First-principles data

Formula; Symmetry; System; Theory; Remark; Result; measured
ScAsS(001) slab; Pnma, no. 62; outermost layer Sc, subsurface S, from the bulk band edges; r²SCAN; -; ionization potential (IP) 5.93 eV; -
CdC2H3PO3·H2O; Pmn21, no. 31; -; r2SCAN+rVV10; -; "overall nucleus-to-nucleus thickness of the 2D sheet 11.04 Å; bulk interlayer spacing 8.84 Å; minimum interlayer atom–atom distance 2.35 Å"; -
Ga2SbP; I-42d; P vacancy; r2SCAN with HSE06 band edges; -; "unpaired electron count at charge +1 0.00; unpaired electron count at charge -1 0.00; unpaired electron count at charge -2 1; unpaired electron count at charge -3 0.00"; -
SrZnO2; Pnma; N on O's site, site 4c at 0.26 0.25 0.46, in the growth that favours it most; r2SCAN with HSE06 band edges; -; "defect formation energy ΔHD,q (q = +1, EF = EV) 1.44 eV; defect formation energy ΔHD,q (q = 0, EF = EV) 2.31 eV; defect formation energy ΔHD,q (q = -1, EF = EV) 4.42 eV"; -
MgV2O6; C2/c; (110) surface, ending in O (out of VO) over V (out of VO) and O; r²SCAN; -; E_surf 0.40 J/m2; -
ordered Hf0.5Zr0.5O2; Pc, no. 7; Sc at the Hf position paired with Y at the Hf position, an ordered alloy; PBE0; "the host may rearrange around Sc_Hf–Y_Hf(+1); the host may rearrange around Sc_Hf(+1)"; pairing energy for Sc_Hf^• + Y_Hf^× -> (Sc_Hf–Y_Hf)^• (positive = bound) 0.66 eV; -
MnCaO3; Pnma, no. 62; -; r2SCAN+U; -; calculated band-gap energy 1.56 eV; band gap 1.55 eV (onset of optical conductivity)
diamond cubic Si; Fd-3m, no. 227; C interstitial paired with an O interstitial; HSE; -; "pairing energy for p-type limit, EF = Ev (positive = bound) 1.61 eV; pairing energy for EF = Ev + Eg/2 (positive = bound) 1.55 eV; pairing energy for n-type limit, EF = Ec (positive = bound) 1.42 eV; pairing energy for neutral pair from neutral constituents (positive = bound) 1.55 eV"; -